First-principles data

HfMoC (P3m1, trigonal)
functional: r²SCAN
calculated E_g: 0.00 eV

ZrMoC2 (P4/mmm, tetragonal), +2.25% uniaxial strain along [001]
functional: r²SCAN
DOS within ~0.2 eV of E_F: 0.405 states/eV per atom
average v_F: 6.535 10⁵ m/s

L12 CuPt3 (Pm-3m)
functional: PET-OMat-S (machine-learned potential)
modulus of rigidity (Hill average): 67.07 GPa
aggregate Young's modulus Y (VRH): 182.4 GPa
c11: 273.2 GPa
c12: 187.9 GPa
c44: 90.90 GPa

anti-rutile dititanium nitride
functional: GGA-PBE
V/N: 12.4 Å3/atom
expt.: volume 12.37 Å³/atom (diffraction)

ordered Hf0.5Zr0.5O2 (Cmmm, orthorhombic)
functional: GGA-PBE
remark: doubtful: it includes the strain energy of another functional's geometry
formation energy from the elements: -3.47 eV per atom

ZrIrSi (Pnma, orthorhombic), on the lattice of TaIrSi
functional: GGA-PBEsol
DOS within ~0.4 eV of E_F: 0.514 states/eV per atom

MoRhCo2 (P3m1, trigonal)
functional: SevenNet-0 (machine-learned potential)
B_0: 181 GPa

ordered In0.5Sc0.25Al0.25N (Cm, monoclinic), -2% uniaxial strain along [100]
functional: r²SCAN
longest Sc–X distance (X = first-shell neighbor): 2.151 Å
mean ε_trans: 0.611 %

chalcopyrite BeSiN2 (I-42d), +1.2% uniaxial strain along [001]
functional: GGA-PBE
a-axis lattice constant: 4.060 Å
unit cell dimension c: 8.265 Å
D_calc: 3.175 g/cm³
⟨d_NN⟩: 1.763 Å
minimum distance from Be to its nearest neighbors: 1.780 Å
longest Be–X distance (X = first-shell neighbor): 1.780 Å
expt.: unstrained BeSiN2 (wurtzite, P63mc): density 3.24 g/cm³ (calculated from lattice parameters, X-ray)

HfTi3 (P4/mmm)
functional: BLYP
calculated E_g: 0.00 eV

La5Sb3 (P63/mcm), on the lattice of La5Pb3
functional: PET-MAD-S 1.6 (machine-learned potential)
remark: without LO-TO splitting
highest Γ-point phonon frequency: 125 cm^-1

Ag5As (R32, rhombohedral), -0.8% biaxial strain in the (0001) plane
functional: PBE+D3
remark: doubtful: it includes the strain energy of another functional's geometry
E_strained − E_unstrained: 2.132 meV/atom

Bi2RuTiO6 (P4/mmm, tetragonal)
functional: GGA-PBEsol
D_calc: 9.155 g/cm³
⟨d_NN⟩: 2.109 Å
a-axis lattice constant: 5.514 Å
unit cell dimension c: 3.954 Å
avg. NN distance at the Ti site (6 neighbors): 1.946 Å

anatase-type zirconium(IV) oxide (I41/amd, tetragonal)
functional: r²SCAN
effective mass of electrons: 0.65 mₑ

Na5Sb5P6H2 (Cm, monoclinic)
functional: PET-OMat-S (machine-learned potential)
B_0: 21 GPa

BaPb (Cmcm, orthorhombic)
functional: GGA-PBE
calculated E_g: 0.00 eV

BaFCl (P4/nmm, tetragonal)
functional: PW91
orientationally averaged effective hole mass (harmonic average): 1.813 mₑ

HfZrSiGe (Pm), +2% biaxial strain in the (001) plane, other dimensions held
functional: GGA-PBEsol
calculated E_g: 0.00 eV

Zr2NiZnGe2 (Immm, orthorhombic), -1.6% biaxial strain in the (010) plane
functional: GGA-PBEsol
V/N: 15.7 Å3/atom

ordered K0.5Li0.5Br0.5I0.5 (R3m, rhombohedral), at 1.5 GPa
functional: GGA-PBEsol
effective mass of electrons: 0.35 mₑ

Fe6Co5Ni (Cmmm), -0.5% biaxial strain in the (001) plane
functional: r²SCAN
net spin moment: 2.33 μB per atom

ordered GaAs0.2Sb0.8 (R3m, rhombohedral), +2% biaxial strain in the (10-10) plane
functional: GGA-PBEsol
unit cell dimension c: 53.21 Å
D_calc: 5.375 g/cm³
⟨d_NN⟩: 2.598 Å
minimum distance from As to its nearest neighbors: 2.486 Å
longest As–X distance (X = first-shell neighbor): 2.592 Å
strain along the (10-10) plane normal: -1.232 %

A15 V3As (Pm-3n, cubic), +1% biaxial strain in the (110) plane
functional: GGA-PBEsol
E_strained − E_unstrained: 2.794 meV/atom
mean biaxial stress (tension positive): 3.768 GPa

Cu2MnNiF7 (Imma, orthorhombic)
functional: PBE+U
a-axis lattice constant: 7.587 Å
cell length b: 10.47 Å
unit cell dimension c: 7.014 Å